Computed values

Pd3In2PCl (R3m), S substituting for P, 1 in 4
functional: r2SCAN
DOS near E$_F$ (about ±0.4 eV): 0.369 states/eV per atom

TiZrHfN$_3$ (Imm2, orthorhombic), C-for-N substitution (site 1 of 3), 16.7% C
functional: PBE
DOS near E$_F$ (about ±0.4 eV): 0.333 states/eV per atom

TiGeSi (Fdd2), neutral H interstitial, 36-atom cell
functional: vdW-DF-C09
DOS near E$_F$ (about ±0.4 eV): 0.327 states/eV per atom

WNbS$_4$ (P$\bar{6}$m2, hexagonal), neutral missing W atom, 24-atom cell
functional: optB86b-vdW
DOS near E$_F$ (about ±0.4 eV): 0.672 states/eV per atom

Ti$_3$Ga$_2$Be (P$\bar{3}$m1, trigonal)
functional: revPBE
DOS near E$_F$ (about ±0.4 eV): 0.912 states/eV per atom

Al$_4$CuRu (I422, tetragonal)
functional: PBE
DOS near E$_F$ (about ±0.4 eV): 0.503 states/eV per atom

B35 FeGe
functional: PBE
DOS near E$_F$ (about ±0.4 eV): 0.824 states/eV per atom
spin polarization near E$_F$: -48.22 %
highest spin moment of any atom: 1.400 μ_B
expt.: ordered moment = 1.5 μB (B35-type hexagonal kagome (CoSn type), single crystal, for Fe, neutron scattering)

PbGe$_9$ (Cm, monoclinic)
functional: PBE
DOS near E$_F$ (about ±0.4 eV): 0.085 states/eV per atom